## TaMoN (P3m1)
revPBE results
volume: 13.1 Å³/atom
observed: TaMoN (P4/nmm): volume 12.34 Å³/atom (diffraction)

## cubic CdY (Pm-3m)
DFT (LDA) results
remark: without LO-TO splitting
highest Γ-point phonon frequency: 132 cm^-1

## BaPbSn2O6 (Amm2), +0.5% biaxial strain in the (001) plane
DFT-PBE results
average electron effective mass: 0.22 mₑ

## trigonal GeSi2 (P3m1), under biaxial strain of -2.4% in the (11-20) plane
DFT (LDA) results
volume: 19.5 Å³/atom

## rhombohedral Ag7InO4 (R-3m)
MACE-MPA-0 (machine-learned potential) results
remark: doubtful: it relaxed to a cell whose proportions differ from the given one's by over 8%
lowest q = 0 optical phonon frequency ν_opt (minus sign if imaginary): -50.38 cm^-1

## trigonal BiInS2 (P3m1), under 6 GPa
DFT-PBE results
calculated VBM–CBM gap: 0.00 eV

## orthorhombic Co3Fe (Pmm2), under biaxial strain of -0.5% in the (001) plane
DFT-PBEsol results
lattice constant a: 2.455 Å
unit cell dimension b: 4.027 Å
lattice parameter c: 4.289 Å
density ρ: 9.111 g/cm³
average distance from each atom to its closest neighbor: 2.455 Å
shortest bond length from Co to its first coordination sphere: 2.455 Å

## ScAlN2 (P4/mmm), +3% shear strain between [100] and [001]
SevenNet-0 (machine-learned potential) results
ΔE vs. the undeformed cell: 4.293 meV per atom
shear stress τ: 4.541 GPa

## NbMoIr6 (P-6m2)
DFT-PBEsol results
calculated VBM–CBM gap: 0.00 eV

## tetragonal CeAsP (P4/nmm)
DFT-PBE results
density ρ: 6.291 g/cm³
average distance from each atom to its closest neighbor: 2.839 Å
lattice constant a: 3.980 Å
lattice parameter c: 8.200 Å
mean bond length between the P site and its 5 nearest neighbours: 2.854 Å

## β-GaN
PET-OMAD-S (machine-learned potential) results
shear sound speed (polycrystalline): 4.049 km/s
Debye temperature from elastic constants: 596.0 K
observed: GaN (P63mc): transverse speed of sound 4.44 km/s (from the single-crystal elastic constants); GaN (wurtzite, P63mc): Debye temperature 600 K

## trigonal NiCoGe (P3m1)
DFT (LDA) results
net spin moment: 0.00 μB per atom